First-principles data

According to TPSS, Ti2SiN in R-3m has a DOS near E$_{F}$ (about ±0.2 eV) of 0.656 states/eV per atom and an avg. Fermi velocity v$_{F}$ of 4.083 10⁵ m/s.

According to rev-vdW-DF2, NbMoS4 in P-6m2 has a DOS near E$_{F}$ (about ±0.2 eV) of 0.432 states/eV per atom.

In the lab, ZrC (Fm-3m) shows a shear modulus of 172 GPa (single crystal, 298 K, carbon-deficient, C/Zr 0.94-0.89), a Young's modulus of 400 GPa (ceramic, typical value), a C11 of 470 GPa (roughly, at room temperature, from phonon dispersion curves) and a C12 of 100 GPa (rock salt (B1)). According to GGA-PBE, rocksalt zirconium carbide has a DOS near E$_{F}$ (about ±0.2 eV) of 0.154 states/eV per atom, an avg. Fermi velocity v$_{F}$ of 5.626 10⁵ m/s, a Voigt–Reuss–Hill shear modulus of 161.9 GPa, a Hill Young's modulus E$_{H}$ of 391.5 GPa, an elastic tensor component C$_{11}$ of 459.8 GPa and an elastic tensor component C$_{12}$ of 106.3 GPa.

At the DFT-LDA level, Pd$_{3}$CoGe$_{2}$Si$_{2}$ in Pm (under 9 GPa pressure) shows a DOS near E$_{F}$ (about ±0.2 eV) of 0.273 states/eV per atom.

At the GGA-PBEsol level, CaMnFeP2 in I-4m2 (-2% biaxial strain in the (001) plane) shows a DOS near E$_{F}$ (about ±0.2 eV) of 0.882 states/eV per atom, a strain energy of 9.937 meV atom⁻¹ and a mean biaxial stress (tension positive) of -5.617 GPa.

At the GGA-PBE level, Fe$_{2}$Mn in P$\bar{3}$m1 ((0001) plane strained biaxially by -3%) shows a DOS near E$_{F}$ (about ±0.2 eV) of 1.510 states/eV per atom, an avg. Fermi velocity v$_{F}$ of 3.155 10⁵ m/s, a strain energy of 40.57 meV atom⁻¹ and a mean biaxial stress (tension positive) of -23.26 GPa.

According to GGA-PBEsol, barium calcium manganese oxide (BaCaMn₂O₆) in Fm3̄m, No. 225 (remark: not the ground state; doubtful) has a DOS near E$_{F}$ (about ±0.2 eV) of 0.327 states/eV per atom and a spin polarization P close to the Fermi level of 99.04 %.

Measurements on Pd (Fm-3m) find a shear modulus of 43 GPa (polycrystal, coarse-grained, fully dense), a Young's modulus of 124 GPa (298 K), a C11 of 227.1 GPa (fcc, 298 K) and a C12 of 176 GPa (cubic, single crystal, 298 K, adiabatic). According to GGA-PBEsol, Pd (palladium) has a DOS near E$_{F}$ (about ±0.2 eV) of 2.270 states/eV per atom, an avg. Fermi velocity v$_{F}$ of 2.774 10⁵ m/s, a Voigt–Reuss–Hill shear modulus of 52.77 GPa, a Hill Young's modulus E$_{H}$ of 146.5 GPa, an elastic tensor component C$_{11}$ of 252.0 GPa and an elastic tensor component C$_{12}$ of 199.8 GPa.

At the GGA-PBEsol level, δ′-Ti2N in I41/amd shows a DOS near E$_{F}$ (about ±0.2 eV) of 0.417 states/eV per atom.

At the DFT-LDA level, Li3Au in Fm-3m shows a DOS near E$_{F}$ (about ±0.2 eV) of 0.327 states/eV per atom, an avg. Fermi velocity v$_{F}$ of 7.218 10⁵ m/s, a Voigt–Reuss–Hill shear modulus of 12.04 GPa, a Hill Young's modulus E$_{H}$ of 33.03 GPa, an elastic tensor component C$_{11}$ of 45.50 GPa and an elastic tensor component C$_{12}$ of 41.55 GPa.

According to r²SCAN, Al$_{2}$Ba$_{3}$Si$_{2}$ in Immm ((001) plane strained biaxially by +1%, remaining dimensions unchanged) has a DOS near E$_{F}$ (about ±0.2 eV) of 0.383 states/eV per atom, a strain energy of 1.605 meV atom⁻¹ and a mean biaxial stress (tension positive) of 0.912 GPa.

At the GGA-PBE level, AlNiCoTi in P4mm shows a DOS near E$_{F}$ (about ±0.2 eV) of 0.971 states/eV per atom and an avg. Fermi velocity v$_{F}$ of 2.583 10⁵ m/s.

According to GGA-PBE, MoReTe4 in P-6m2 (at 4 GPa) has a DOS near E$_{F}$ (about ±0.2 eV) of 0.631 states/eV per atom.

At the DFT-LDA level, La2AgCuSi2 in P-6m2 (+1.6% uniaxial strain along [0001], other dimensions held) shows a DOS near E$_{F}$ (about ±0.2 eV) of 0.680 states/eV per atom.

According to RPBE, InGaBAs3 in P3m1 has a DOS near E$_{F}$ (about ±0.2 eV) of 0.050 states/eV per atom.

According to WC+SOC, antifluorite magnesium plumbide (ε_[001] = +1.5%, uniaxial) has a DOS near E$_{F}$ (about ±0.2 eV) of 0.148 states/eV per atom.

According to PW91, NaCl-type aluminum arsenide has a DOS near E$_{F}$ (about ±0.2 eV) of 0.395 states/eV per atom and an avg. Fermi velocity v$_{F}$ of 7.452 10⁵ m/s.

According to GGA-PBE, Mo$_{2}$NbTaAs$_{4}$ in Pm ((001) plane strained biaxially by -1.2%) has a DOS near E$_{F}$ (about ±0.2 eV) of 0.584 states/eV per atom, a strain energy of 3.083 meV atom⁻¹ and a mean biaxial stress (tension positive) of -2.348 GPa.

At the GGA-PBE level, D019 Ti3Sn in P63/mmc shows a DOS near E$_{F}$ (about ±0.2 eV) of 1.023 states/eV per atom.

At the DFT-LDA level, MoCoNiCu in I-4m2 (+1.5% shear strain between [110] and [001]) shows a DOS near E$_{F}$ (about ±0.2 eV) of 0.804 states/eV per atom and an avg. Fermi velocity v$_{F}$ of 2.768 10⁵ m/s.

At the DFT-LDA level, NbSiAs in P4/nmm shows a DOS near E$_{F}$ (about ±0.2 eV) of 0.200 states/eV per atom.

At the r²SCAN+rVV10 level, Lu (lutetium) in P6$_{3}$/mmc shows a DOS near E$_{F}$ (about ±0.2 eV) of 1.612 states/eV per atom and an avg. Fermi velocity v$_{F}$ of 3.178 10⁵ m/s.

In experiments on Co (P63/mmc), the ordered moment is 1.71 μB (powder, for Co). At the TPSS level, α-cobalt shows a DOS near E$_{F}$ (about ±0.2 eV) of 0.869 states/eV per atom, a spin polarization P close to the Fermi level of -67.47 % and a highest spin magnetic moment among all atomic sites of 1.750 μB.

At the GFN1-xTB (tight binding) level, SiC (silicon carbide) in P$\bar{6}$m2 shows a DOS near E$_{F}$ (about ±0.2 eV) of 0.405 states/eV per atom, an avg. Fermi velocity v$_{F}$ of 5.684 10⁵ m/s and a ΔE (vs. R3m phase) of 1355 meV atom⁻¹.